First-principles data

With PBE+U, we obtain for CaTb₂FeO₅ (I4/mcm) a ΔHf of -3.09 eV per atom.
With PBEsol, we obtain for InBiS2 (P3m1) an average volume per atom of 35.7 A^3/atom.
With PBEsol+D3(BJ), we obtain for Na₂LiF₃ (P-3m1) an average volume per atom of 10.5 A^3/atom.
With GFN1-xTB (tight binding), we obtain for zinc blende indium(III) nitride (+2% [111] uniaxial strain, lateral dimensions fixed) a lowest zone-centre optic mode frequency (negative when imaginary) of 413.2 cm-1.
Calculations on HfPtS4 (P2/m) (+1% biaxial strain in the (100) plane) with PBE0@PBE yield a calculated energy gap of 1.78 eV.
With PBEsol, we obtain for Mg₂CoAg (P4/mmm) a volumetric mass density of 5.803 g/cc, a mean nearest-neighbour (NN) spacing of 2.666 angstrom, an a-axis lattice constant of 3.100 angstrom, a lattice parameter c of 6.416 angstrom and an average distance from the Mg site to its 13 nearest neighbors of 2.846 angstrom.
With PBE, we obtain for InBTeF₄ (F-43m) a volumetric mass density of 4.784 g/cc, a mean nearest-neighbour (NN) spacing of 1.929 angstrom, an a-axis lattice constant of 7.703 angstrom and an average distance from the Te site to its 20 nearest neighbors of 3.230 angstrom.
With HSE06@PBE, we obtain for a sheet of InS a valence band maximum below the vacuum level of 6.86 eV.
With MACE-MPA-0+D3(BJ) (machine-learned potential), we obtain for LaLuAl₂O₆ (R32) (under uniaxial strain of -1% in the [0001] direction) a strain-induced change in total energy of 1.161 meV/atom and a uniaxial stress (tension positive) of -3.603 GPa.
Calculations on TiSe₂ (titanium diselenide) (P4₂/nmc) (external pressure of 2 GPa) with PBE yield a calculated energy gap of 0.00 eV. As measured, TiSe2 (1T, normal (undistorted) phase, P-3m1) at ambient pressure has a band gap of 0.08 eV (single crystal, ARPES).
With LDA, we obtain for a two-dimensional structure of NbWS₂Te₂ (remark: doubtful: it includes the strain energy of another functional's geometry) a ΔHf of -0.59 eV per atom.
With PBE, we obtain for TiSi₂O₆ (C222) (external pressure of 12 GPa) (remark: doubtful) an a-axis lattice constant of 5.026 angstrom, a b of 8.941 angstrom, a lattice parameter c of 5.812 angstrom and an average distance from the Ti site to its 4 nearest neighbors of 1.778 angstrom.
Calculations on a two-dimensional structure of Ge₂P₂Te with MACE-MPA-0 (machine-learned potential) yield a lowest zone-centre optic mode frequency (negative when imaginary) of 18.94 cm-1.
With PBE, we obtain for ScIn2AlN4 (Fmmm) a max. Γ phonon freq. (computed cell) of 628.2 cm-1 and an E − E(Pmmm ordering) of -35.60 meV/atom.
Calculations on ordered GeS₀.₁₂₅Se₀.₆₂₅Te₀.₂₅ (Pm) with r2SCAN (remark: doubtful: it includes the strain energy of another functional's geometry) yield a ΔHf of -0.14 eV per atom.
Calculations on Sn4GeSiO8 (P3m1) with mBJ (remark: doubtful) yield a harmonic average of the effective mass of holes over crystal directions of 1.060 mₑ.
With GFN1-xTB (tight binding), we obtain for ordered In₀.₅Ga₀.₅P (P3m1) (under uniaxial strain of +1% in the [11-20] direction) a strain-induced change in total energy of 0.617 meV/atom and a uniaxial stress (tension positive) of 0.858 GPa.
Calculations on Sb2S3 (R-3m) (-0.5% biaxial strain in the (0001) plane) with PBE+D3(BJ) yield a strain-induced change in total energy of 0.413 meV/atom and a direction-averaged in-plane stress σip (positive for tension) of -0.553 GPa.
With PBE, we obtain for WTiV₂O₈ (C2/m) (under uniaxial strain of +4.5% in the [100] direction) a net magnetization of 0.31 μB/atom.
Calculations on ordered Ta₀.₅Nb₀.₅P (Pmm2) (biaxial ε∥ = -2%, (001) plane) with PBEsol yield a calculated energy gap of 0.00 eV.
Calculations on tetragonal strontium titanium oxide (ε_biax = +1.5% in the (001) plane, all other strains zero) with PET-OMat-S (machine-learned potential) (remark: without LO-TO splitting) yield a highest optical phonon frequency at Γ of 765 cm-1. Experiment gives unstrained SrTiO3 (cubic perovskite, Pm-3m) a highest zone-centre phonon of 546.1 cm⁻¹ (single crystal, 300 K, FTIR reflectivity).
Calculations on In₂AlSb₃ (P3m1) (under uniaxial strain of +1% in the [11-20] direction) with PBE0 yield a calculated energy gap of 1.69 eV.
Calculations on ordered Mg₀.₂₅Cd₀.₂₅Zn₀.₅O (P3m1) (ε_biax = +2.25% in the (11-20) plane, all other strains zero) with WC yield a calculated energy gap of 0.42 eV.
Calculations on CdSiNSb (P3m1) with PBEsol0 yield a calculated smallest valence-to-conduction band gap at the same k-point of 0.848 eV.